First-principles data

Q: What does HSE06 give for SrAgBi (F-43m)?
A: The atomic volume is 31 Å³/atom.
In experiments on SrAgBi (P63/mmc), the volume is 29.10 Å³/atom (diffraction).

Q: What does PBEsol give for a (001) slab of alpha-BaCu2S2 (15.3 Å thick layer)?
A: The electron affinity is 2.0 eV.

Q: What does rVV10 give for an ultrathin sheet of monoclinic Ga5InSe3Te3 (#8) (1 layer thick)?
A: The cleavage energy is 0.4 J m-2.

Task: estimate the r2SCAN result for a (001) slab of CuHfSi4Zr (thickness: approx. 7 Å, indexing: ordered cell, substitution: Ag for outermost Cu).
Answer: average DOS within approximately ±0.2 eV of the Fermi level 0.347 states/eV per atom